URhGa5 (P4/mmm), Ta substituting for U, 1 in 4
functional: r2SCAN meta-GGA
density of states N(E) averaged over approximately EF ± 0.4 eV: 0.443 states/eV per atom
spin polarization around the Fermi energy: 15.12 %
net spin magnetisation per cell: 6.745 Bohr magnetons
maximum atom-resolved spin moment: 2.154 Bohr magnetons

MnFePt2Ni4 (Pmm2), neutral Ni vacancy (site 4 of 4), 32-atom cell, from the pure elements
functional: DFT (PBEsol)
formation energy E_f: 1.96 eV

Ca5InGa2 (I4/mcm)
functional: vdW-DF3-opt1
density of states N(E) averaged over approximately EF ± 0.4 eV: 0.838 states/eV per atom

Gd6MoO12 (R-3), N_{O} center (next to 4 Gd), 8.33% N-doped
functional: WC
net spin magnetisation per cell: 42.98 Bohr magnetons
maximum atom-resolved spin moment: 6.891 Bohr magnetons

BaCoSi2 (Pmmn), (1 0 0)-oriented surface, slab thickness = 7.7 Å
functional: HSE06 hybrid DFT
density of states N(E) averaged over approximately EF ± 0.2 eV: 0.629 states/eV per atom

Cu2HgSiS2Se2 (Fmm2), (110) surface, 11.1 Å film
functional: DFT (PBEsol)
ionization energy: 5.52 eV

AgInBi (F-43m), neutral V_{Bi} center, 24-atom host supercell, chemical potentials taken from the elemental phases
functional: r²SCAN+D3(BJ)-ATM+SOC
formation energy E_f: 0.75 eV

Fe2CoB2 (P4/mbm)
functional: PET-OMat-S (machine-learned potential)
elastic stiffness constant C44: 187.3 GPa
Poisson's ratio (Hill): 0.282
speed of sound (longitudinal, polycrystalline): 7.224 km/s
transverse sound velocity vt of the polycrystalline aggregate: 3.983 km/s
Debye temperature from elastic wave velocities: 648.3 K

FeNiSe4 (P21/c), (0 1 0)-oriented surface, slab thickness = 11.6 Å
functional: BEEF-vdW
vacuum work function: 4.96 eV

Ba2CuP2O8 (C2/m), (0 0 1)-oriented surface, slab thickness = 13.2 Å
functional: r2SCAN meta-GGA
remark: not the ground state
E_vac − E_CBM: 4.04 eV

FeNi5W2 (I4/mmm)
functional: DFT (PBEsol)
calculated VBM–CBM gap: 0.00 eV

Ti3In2Se6 (C2/m)
functional: DFT (PBEsol)
cell volume per atom: 22.7 Å^3/atom

Pd8Au3 (C2/m), (0 0 1)-oriented surface, slab thickness = 9.7 Å
functional: r2SCAN meta-GGA
calculated VBM–CBM gap: 0.00 eV

alpha-Zn3V2O8, Cd_{V} center, substitution level 1/4
functional: r2SCAN meta-GGA
calculated width of the largest electronic gap close to EF: 2.066 eV
calculated energy separation between the highest filled and lowest empty states: 0.000 eV
experiment: undoped Zn3V2O8 (Cmce): band gap 2.96 eV (powder, UV-vis absorption edge with integrating sphere)

BaSrZn6In (P3m1)
functional: r2SCAN meta-GGA
heat of formation: -0.22 eV per atom

La5Ga2 (C2/c), (0 0 1)-oriented surface, slab thickness = 8.7 Å
functional: DFT (PBEsol)
surface energy σ: 0.89 J m⁻²

TiBr2I (Cmcm)
functional: DFT-LDA
remark: doubtful: the cell's symmetry or starting geometry may have kept it from a lower structure
net magnetic moment μ: 0.03 μ_B/atom

CaSnO3 (R-3)
functional: DD-RSH-CAM
calculated width of the largest electronic gap close to EF: 6.412 eV
calculated energy separation between the highest filled and lowest empty states: 6.412 eV
experiment: band gap 4.4 eV (powder, optical absorption)

Co2AlSi2 (P-3m1), Au substituting for Co, 1 in 12
functional: DFT-LDA
density of states N(E) averaged over approximately EF ± 0.4 eV: 0.263 states/eV per atom

Cd7S2Se3Te2 (Cm), As_{Te} center (site 2 of 2), substitution level 1/6
functional: DFT (PBEsol)
remark: doubtful
net spin magnetisation per cell: 0.111 Bohr magnetons
maximum atom-resolved spin moment: 0.025 Bohr magnetons

Ba4BiP (P4/mmm)
functional: HISS
density of states N(E) averaged over approximately EF ± 0.4 eV: 0.476 states/eV per atom

LaIrAl (Pnma), (010) surface, 6.4 Å film
functional: r2SCAN meta-GGA
average nearest-neighbor distance ⟨dNN⟩: 2.644 Å
slab thickness between the outermost nuclei: 4.282 Å
closest atom–atom distance: 2.528 Å

Si4Sn3Ge (P-43m)
functional: PET-OMat-S (machine-learned potential)
empirically predicted hardness HV: 5.671 GPa

InGa4P5 (R3m), (11-20) surface, 3.9 Å film
functional: HSE06 hybrid DFT
ionization energy: 6.05 eV

Pd5Se (P-1)
functional: HSE06 hybrid DFT
density of states N(E) averaged over approximately EF ± 0.4 eV: 0.493 states/eV per atom

MoAl, slab model of the (100) surface, ~8 Å thick
functional: v2-sregTM
calculated VBM–CBM gap: 0.00 eV

KAgSe (P4/nmm), (100) surface, 4.4 Å film
functional: HSE06 hybrid DFT
surface energy σ: 0.29 J m⁻²

IrO2 (P42/mnm), (101) surface, 5.2 Å film
functional: r²SCAN+D3(BJ)
vacuum work function: 5.35 eV

V2ReMoS8 (Pmm2), neutral H_{i} center, simulation box of 24 atoms
functional: HSE06 hybrid DFT
density of states N(E) averaged over approximately EF ± 0.4 eV: 0.127 states/eV per atom

Ba2IrO6 (Fm-3m), neutral Ba_{i} center, simulation box of 72 atoms
functional: BEEF-vdW
density of states N(E) averaged over approximately EF ± 0.4 eV: 0.660 states/eV per atom

Cs2SrSn2S4 (C2/m), (1 1 0)-oriented surface, slab thickness = 7.9 Å
functional: HISS+SOC
calculated VBM–CBM gap: 2.32 eV

MgZrZn2 (Fm-3m), (1 1 0)-oriented surface, slab thickness = 11.5 Å
functional: HSE06 hybrid DFT
density of states N(E) averaged over approximately EF ± 0.2 eV: 0.400 states/eV per atom